Mn4NbTi (space group F-43m)
functional: SevenNet-0 (machine-learned potential)
G_VRH: 29.20 GPa
Young's modulus (Voigt–Reuss–Hill average): 83.51 GPa
elastic stiffness c11: 239.1 GPa
elastic stiffness c12: 178.5 GPa
elastic stiffness c44: 28.48 GPa
VRH Poisson's ratio: 0.430

AlAu5Li (space group P4/mmm)
functional: PET-OMat-S (machine-learned potential)
G_VRH: 21.82 GPa
Young's modulus (Voigt–Reuss–Hill average): 61.04 GPa
elastic stiffness c11: 134.0 GPa
elastic stiffness c12: 66.75 GPa
elastic stiffness c13: 96.09 GPa
elastic stiffness c33: 124.3 GPa

ordered MgHf0.5Ti0.5O3 (space group R3)
functional: MACE-MPA-0 (machine-learned potential)
G_VRH: 78.81 GPa
Young's modulus (Voigt–Reuss–Hill average): 201.3 GPa
frequency of the highest optical mode at Γ in the computed cell: 669.3 cm-1
alloy formation enthalpy from the R-3 parent compounds MgTiO3 and MgHfO3: 0.048 meV/atom
VRH Poisson's ratio: 0.277
polycrystalline longitudinal sound velocity: 6.820 km/s

K3CdH5 (space group I4/mcm)
functional: MACE-MPA-0 (machine-learned potential)
G_VRH: 11.40 GPa
Young's modulus (Voigt–Reuss–Hill average): 29.42 GPa
elastic stiffness c11: 36.54 GPa
elastic stiffness c12: 15.35 GPa
elastic stiffness c13: 18.06 GPa
elastic stiffness c33: 33.87 GPa

Al3PAsSb (space group Cm)
functional: DFT (PBEsol)
G_VRH: 36.97 GPa
Young's modulus (Voigt–Reuss–Hill average): 94.13 GPa
VRH Poisson's ratio: 0.273
empirically predicted hardness H_V: 5.582 GPa
polycrystalline longitudinal sound velocity: 5.764 km/s

TiCu5 (space group Cmmm)
functional: SevenNet-l3i5 (machine-learned potential)
G_VRH: 34.68 GPa
Young's modulus (Voigt–Reuss–Hill average): 95.81 GPa
VRH Poisson's ratio: 0.382
polycrystalline longitudinal sound velocity: 4.748 km/s
transverse elastic wave velocity in the polycrystal: 2.078 km/s
Debye temperature from elastic constants: 300.2 K

BaCsBr3 (space group Pnma)
functional: PET-OMat-S (machine-learned potential)
G_VRH: 6.39 GPa
Young's modulus (Voigt–Reuss–Hill average): 16.60 GPa
VRH Poisson's ratio: 0.299
polycrystalline longitudinal sound velocity: 2.393 km/s
transverse elastic wave velocity in the polycrystal: 1.281 km/s
Debye temperature from elastic constants: 121.1 K

NbNaRb2O4 (space group I-42m)
functional: DFT (PBEsol)
G_VRH: 5.25 GPa
Young's modulus (Voigt–Reuss–Hill average): 14.97 GPa
elastic stiffness c11: 35.57 GPa
elastic stiffness c12: 25.92 GPa
elastic stiffness c13: 29.34 GPa

RaBaSe2 (space group R-3m)
functional: DFT (PBEsol)
G_VRH: 21.41 GPa
Young's modulus (Voigt–Reuss–Hill average): 54.25 GPa
elastic stiffness c11: 65.50 GPa
elastic stiffness c12: 21.28 GPa
elastic stiffness c13: 29.30 GPa

BaTlS6I (space group P-6m2)
functional: hybrid DFT (HSE06)
G_VRH: 4.22 GPa
Young's modulus (Voigt–Reuss–Hill average): 11.42 GPa
VRH Poisson's ratio: 0.354

InZnCuSe3 (space group Cm)
functional: PET-OMat-S+D3(BJ) (machine-learned potential)
G_VRH: 22.12 GPa
Young's modulus (Voigt–Reuss–Hill average): 59.15 GPa
VRH Poisson's ratio: 0.337
polycrystalline longitudinal sound velocity: 4.008 km/s
transverse elastic wave velocity in the polycrystal: 1.988 km/s
Debye temperature from elastic constants: 231.1 K
measured: InZnCuSe3 (alloy, F-43m): Debye temperature = 223 K (calorimetric, fit of Cp/T against T² below 6 K)

BiYS2Se (space group P2/m)
functional: rVV10
G_VRH: 18.58 GPa
Young's modulus (Voigt–Reuss–Hill average): 47.47 GPa
frequency of the highest optical mode at Γ in the computed cell: 258.3 cm-1
alloy formation enthalpy from the R-3m parent compounds Bi2S2Se and Y2S2Se: 13.08 meV/atom
VRH Poisson's ratio: 0.278

In5SnBi3Te (space group P1)
functional: MACE-MPA-0+D3(BJ) (machine-learned potential)
G_VRH: 10.38 GPa
Young's modulus (Voigt–Reuss–Hill average): 28.50 GPa
frequency of the highest optical mode at Γ in the computed cell: 180.1 cm-1
VRH Poisson's ratio: 0.373
polycrystalline longitudinal sound velocity: 2.804 km/s
transverse elastic wave velocity in the polycrystal: 1.262 km/s

ordered Cd0.25Hg0.5Zn0.25Te (space group P3m1)
functional: DFT (PBEsol)
G_VRH: 14.96 GPa
Young's modulus (Voigt–Reuss–Hill average): 40.18 GPa
elastic stiffness c11: 62.01 GPa
elastic stiffness c12: 34.42 GPa
elastic stiffness c13: 28.27 GPa
elastic stiffness c33: 79.13 GPa

HfSn3S6Se2 (space group C2/m)
functional: PET-OMat-S (machine-learned potential)
G_VRH: 21.88 GPa
Young's modulus (Voigt–Reuss–Hill average): 54.25 GPa
VRH Poisson's ratio: 0.239
polycrystalline longitudinal sound velocity: 3.615 km/s
transverse elastic wave velocity in the polycrystal: 2.116 km/s
Debye temperature from elastic constants: 238.7 K

Si2Ge3C (space group Cm)
functional: PET-OMAD-S (machine-learned potential)
G_VRH: 60.94 GPa
Young's modulus (Voigt–Reuss–Hill average): 152.1 GPa
VRH Poisson's ratio: 0.248
empirically predicted hardness H_V: 9.201 GPa
polycrystalline longitudinal sound velocity: 6.293 km/s
transverse elastic wave velocity in the polycrystal: 3.644 km/s

Al2GaN3 (space group Immm)
functional: DFT (PBEsol)
G_VRH: 193.8 GPa
Young's modulus (Voigt–Reuss–Hill average): 463.3 GPa
VRH Poisson's ratio: 0.195
polycrystalline longitudinal sound velocity: 9.835 km/s
transverse elastic wave velocity in the polycrystal: 6.053 km/s

ordered CsCuClI0.5Br0.5 (space group Amm2)
functional: MACE-MPA-0 (machine-learned potential)
G_VRH: 6.98 GPa
Young's modulus (Voigt–Reuss–Hill average): 18.15 GPa
frequency of the highest optical mode at Γ in the computed cell: 213.5 cm-1
alloy formation enthalpy from the Cmcm parent compounds CsCuClBr and CsCuClI: 2.765 meV/atom
VRH Poisson's ratio: 0.300
polycrystalline longitudinal sound velocity: 2.429 km/s

BaCa3O4 (space group P4/mmm)
functional: SevenNet-l3i5+D3(BJ) (machine-learned potential)
G_VRH: 52.84 GPa
Young's modulus (Voigt–Reuss–Hill average): 132.6 GPa
elastic stiffness c11: 165.3 GPa
elastic stiffness c12: 67.43 GPa
elastic stiffness c13: 45.15 GPa
elastic stiffness c33: 166.1 GPa

Zn2PCl2 (space group C2/m)
functional: MACE-MPA-0 (machine-learned potential)
G_VRH: 13.20 GPa
Young's modulus (Voigt–Reuss–Hill average): 34.95 GPa
VRH Poisson's ratio: 0.324
polycrystalline longitudinal sound velocity: 3.753 km/s
transverse elastic wave velocity in the polycrystal: 1.917 km/s
Debye temperature from elastic constants: 229.9 K

Mo2InKO8 (space group P-3m1)
functional: SevenNet-0 (machine-learned potential)
G_VRH: 11.53 GPa
Young's modulus (Voigt–Reuss–Hill average): 30.33 GPa
elastic stiffness c11: 65.63 GPa
elastic stiffness c12: 35.50 GPa
elastic stiffness c13: 12.82 GPa
elastic stiffness c33: 27.76 GPa

La2RhPd (space group Amm2)
functional: PET-OMat-S (machine-learned potential)
G_VRH: 16.71 GPa
Young's modulus (Voigt–Reuss–Hill average): 46.38 GPa
VRH Poisson's ratio: 0.387
polycrystalline longitudinal sound velocity: 3.343 km/s
transverse elastic wave velocity in the polycrystal: 1.433 km/s
Debye temperature from elastic constants: 165.2 K

strontium disilicide (space group P-3m1)
functional: PET-OMat-S (machine-learned potential)
G_VRH: 38.43 GPa
Young's modulus (Voigt–Reuss–Hill average): 93.04 GPa
relative energy E_rel (reference: I41/amd structure): 6.96 meV/atom
VRH Poisson's ratio: 0.210
polycrystalline longitudinal sound velocity: 5.573 km/s
transverse elastic wave velocity in the polycrystal: 3.375 km/s

ordered GeS0.25Se0.75 (space group R-3m)
functional: DFT (PBEsol)
G_VRH: 50.39 GPa
Young's modulus (Voigt–Reuss–Hill average): 121.1 GPa
elastic stiffness c11: 130.9 GPa
elastic stiffness c12: 27.15 GPa
elastic stiffness c13: 45.18 GPa
elastic stiffness c33: 111.3 GPa

MoRu2Cu (space group I4/mmm)
functional: MACE-MPA-0 (machine-learned potential)
G_VRH: 73.92 GPa
Young's modulus (Voigt–Reuss–Hill average): 202.2 GPa
elastic stiffness c11: 311.4 GPa
elastic stiffness c12: 191.0 GPa
elastic stiffness c13: 254.1 GPa
elastic stiffness c33: 318.1 GPa

Mg3InGaO6 (space group R3m)
functional: MACE-MPA-0 (machine-learned potential)
G_VRH: 50.46 GPa
Young's modulus (Voigt–Reuss–Hill average): 134.0 GPa
elastic stiffness c11: 195.8 GPa
elastic stiffness c12: 105.4 GPa
elastic stiffness c13: 88.12 GPa
elastic stiffness c33: 212.7 GPa

InGaI6 (space group C2)
functional: PET-MAD-S 1.6+D3(BJ) (machine-learned potential)
G_VRH: 9.31 GPa
Young's modulus (Voigt–Reuss–Hill average): 23.15 GPa
VRH Poisson's ratio: 0.243

ZnPd3O6 (space group Cmmm)
functional: PET-OMat-S (machine-learned potential)
G_VRH: 60.46 GPa
Young's modulus (Voigt–Reuss–Hill average): 162.3 GPa
VRH Poisson's ratio: 0.343
polycrystalline longitudinal sound velocity: 5.988 km/s
transverse elastic wave velocity in the polycrystal: 2.930 km/s
Debye temperature from elastic constants: 436.2 K

InAl5As3P3 (space group P3m1)
functional: PET-OMAD-S (machine-learned potential)
G_VRH: 35.36 GPa
Young's modulus (Voigt–Reuss–Hill average): 91.08 GPa
elastic stiffness c11: 125.0 GPa
elastic stiffness c12: 48.67 GPa
elastic stiffness c13: 39.50 GPa
elastic stiffness c33: 139.0 GPa

magnesium gallium selenide (space group I-42m)
functional: PET-OMat-S (machine-learned potential)
G_VRH: 19.38 GPa
Young's modulus (Voigt–Reuss–Hill average): 49.05 GPa
elastic stiffness c11: 56.29 GPa
elastic stiffness c12: 37.17 GPa
elastic stiffness c13: 21.47 GPa
elastic stiffness c33: 47.24 GPa

Sn3Ge4C3 (space group Cm)
functional: MACE-MPA-0 (machine-learned potential)
G_VRH: 23.49 GPa
Young's modulus (Voigt–Reuss–Hill average): 63.46 GPa
frequency of the highest optical mode at Γ in the computed cell: 521.3 cm-1
VRH Poisson's ratio: 0.351
polycrystalline longitudinal sound velocity: 4.052 km/s
transverse elastic wave velocity in the polycrystal: 1.942 km/s

AlGa2PN2 (space group Imm2)
functional: PET-OMAD-S (machine-learned potential)
G_VRH: 65.69 GPa
Young's modulus (Voigt–Reuss–Hill average): 169.7 GPa
VRH Poisson's ratio: 0.292
empirically predicted hardness H_V: 9.919 GPa
polycrystalline longitudinal sound velocity: 7.013 km/s
transverse elastic wave velocity in the polycrystal: 3.802 km/s